Simulation summary

In4 S1 Se3 (No. 221) was studied in DFT-PBEsol, where its D(E) averaged from about 0.4 eV below to about 0.4 eV above EF equals 0.455 states/eV per atom, its highest zone-center phonon frequency of the computed cell equals 155.2 1/cm and its energy relative to the composition-weighted average of InSe and InS in their Fm-3m forms equals 6.639 meV atom⁻¹.

A neutral F vacancy defect (v_F) in Ca1 Cl1 F1 (No. 194) (24-atom cell) was studied in PBE+D3 (remark: doubtful: a missing or small moment may come from starting with too little spin, or none), where its total magnetization of the cell equals 0.000 μB and its maximum spin magnetic moment on a single atom equals 0.000 μB.

Within rSCAN, zincblende aluminum phosphide is found to have an atomic volume of 20.5 Å^3/atom.

Within DFT (r2SCAN), a sheet of MoSeTe (R3m) (3 layers) (remark: doubtful) is found to have a VBM depth below vacuum of 5.67 eV.

Cu2CdTiS4 (I-42m) was studied in DFT-PBEsol, where its atomic volume equals 19.5 Å^3/atom.

A (1 1 0)-oriented surface of Si6 V1 W2 (No. 71) (8.8 Å film) was studied in DFT (r2SCAN) (remark: doubtful: it includes the strain energy of another functional's geometry), where its surface energy σ equals 2.37 J/m2.

A sheet of S2 Se2 Si1 Sn1 (No. 6) (1 layer) was studied in PBE+D3(BJ) (remark: doubtful), where its VBM depth below vacuum equals 5.63 eV.

A F substitutional on O (F_O) (6-fold site) in Ba3 Nb2 O9 Sr1 (No. 164) (1 in 18) was studied in vdW-DF2 (remark: doubtful: it includes the strain energy of another functional's geometry), where its substitution energy equals -0.07 eV.

Within MACE-MPA-0 (machine-learned potential), a neutral O vacancy defect (v_O) (10-fold site) in Hf3 O8 Zr1 (No. 121) (24-atom cell, from the pure elements) is found to have a defect formation energy of 5.78 eV.

Within PET-MAD-S 1.6 (machine-learned potential), a (1 1 1)-oriented surface of cesium tin(IV) iodide double perovskite (20.9 Å film) is found to have a surface energy σ of 0.07 J/m2.

A sheet of Nb1 S4 V1 (No. 6) (1 layer) was studied in PBE+D3(BJ), where its ΔEf equals -0.96 eV atom⁻¹.

aluminum nitride was studied in PBE0, where its calculated width of the largest electronic gap close to EF equals 6.148 eV and its calculated electronic gap between occupied and empty levels equals 6.148 eV. Experimentally, it has a band gap of 6.28 eV (wurtzite, 300 K).

Within DFT-PBE, a (10-10)-oriented surface of α-zirconium (13.8 Å film) is found to have a vacuum work function of 3.81 eV. In the lab, Zr (P63/mmc) shows a work function of 4.1 eV (thermionic emission).

A neutral C vacancy in zinc-blende GeC (F-43m) (32-atom cell) was studied in mBJ, where its maximum spin magnetic moment on a single atom equals 0.202 μB.

C1 Mo1 N1 Zr1 (No. 156) was studied in PET-OMat-S (machine-learned potential), where its elastic stiffness constant C44 equals 110.2 GPa.

A (11-20)-oriented surface of Mg2 S5 Zn3 (No. 160) (5.8 Å film) was studied in PET-OMAD-S (machine-learned potential), where its surface energy σ equals 0.54 J/m2.

A (10-10)-oriented surface of wurtzite boron nitride (8.8 Å film) was studied in MS2, where its electron affinity (EA) equals 2.27 eV. In experiments on BN (cubic, F-43m), the electron affinity is -0.3 eV.

Within HSE03, the (100) surface of HfZrTi2O8 (Imm2) (10.1 Å film) is found to have a calculated electronic band gap of 3.00 eV.

A (11-20)-oriented surface of Cd1 Se2 Zn1 (No. 160) (8.3 Å film) was studied in HSE06@PBE, where its electron affinity (EA) equals 3.83 eV.

Within PBEsol+D3(BJ), a sheet of S3 Se1 Sn2 (No. 8) (2 layers) is found to have a calculated electronic band gap of 0.97 eV.

Bi1 Sb1 Se2 Te1 (No. 12) was studied in SevenNet-0+D3(BJ) (machine-learned potential) (remark: without LO-TO splitting), where its highest-frequency Γ mode without LO–TO splitting equals 174 1/cm. In experiments on Bi1 Sb1 Se2 Te1 (alloy, R-3m), the highest zone-centre phonon is 186.6 cm⁻¹ (5 K, Raman).

Within DFT (r2SCAN), Sn2Ge3Si7 (P3m1) is found to have a D(E) averaged from about 0.4 eV below to about 0.4 eV above EF of 0.088 states/eV per atom.

Within PBE0@PBE, the (110) surface of InGaN2 (I-42d) (6.8 Å film) is found to have a VBM depth below vacuum of 6.59 eV.

A sheet of CdCl2-type nickel chloride (3 layers) was studied in rev-vdW-DF2, where its VBM depth below vacuum equals 6.64 eV.